DFT results

We ran PET-OMat-S (machine-learned potential) on AlBNSb (P3m1) (remark: doubtful: it includes the strain energy of another functional's geometry) and found that its formation energy is 0.1 eV per atom.

When hexagonal ordered W0.5Mo0.5Se2 (#187) ((0001) plane strained biaxially by +3.6%, remaining dimensions unchanged) is calculated with HSE06, the calculated band gap is 0.9 eV. As measured, W0.5Mo0.5Se2 (monolayer, P63/mmc) has an optical gap of 1.65 eV (monolayer, 12 K, photoluminescence).

When monoclinic ordered ZnS0.8Se0.2 (#8) is calculated with HSE06@PBE, the calculated band gap is 3.0 eV.

We ran r2SCAN+rVV10 on AgTi3Se6 (P-3m1) and found that its density of states within about 0.2 eV of the Fermi level is 0.423 states/eV per atom.

We ran PBEsol on In5Te3S2 (I4/mmm) (-4.5% uniaxial strain along [100]) and found that its density of states within about 0.2 eV of the Fermi level is 0.397 states/eV per atom, its energy relative to the unstrained cell is 7.197 meV/atom and its uniaxial stress, positive in tension is -2.069 GPa.

We ran PBEsol on cubic YHfFe4 (#216) (moments aligned ferromagnetically) and found that its lattice constant a is 7.000 Å, its density is 9.503 g/cm³ and its mean distance to the nearest neighbour is 2.609 Å.

When cadmoselite (CdSe) ([0001] axis strained uniaxially by -0.5%) is calculated with PBEsol+D3(BJ), the energy relative to the unstrained cell is 0.113 meV/atom and the uniaxial stress, positive in tension is -0.254 GPa.

We ran PBEsol on tetragonal NaFeAs (#129) (-2.4% isotropic strain within the (001) plane) and found that its volume is 17 Å³ per atom.

We ran vdW-DF-cx on rhombohedral CdSnSe2Te (#160) (at the lattice parameters of PbSnSe2Te) and found that its density of states within about 0.2 eV of the Fermi level is 0.506 states/eV per atom.

When In2TeS (Fmmm) (+2% biaxial strain in the (010) plane) is calculated with r²SCAN, the longest distance from Te to its first shell of neighbours is 2.829 Å and the strain normal to the (010) plane is -1.311 %.

We ran PW91 on orthorhombic Li5CdAg6Sn4 (#42) and found that its density of states within about 0.4 eV of the Fermi level is 0.275 states/eV per atom.

When rhombohedral ordered SnS1.75Se0.25 (#160) ([11-20] axis strained uniaxially by +2.4%) is calculated with PBEsol, the lattice constant c is 17.83 Å, the density is 4.518 g/cm³, the mean distance to the nearest neighbour is 2.576 Å, the shortest distance from Se to its first shell of neighbours is 2.684 Å, the longest distance from Se to its first shell of neighbours is 2.707 Å and the mean transverse strain is -0.538 %.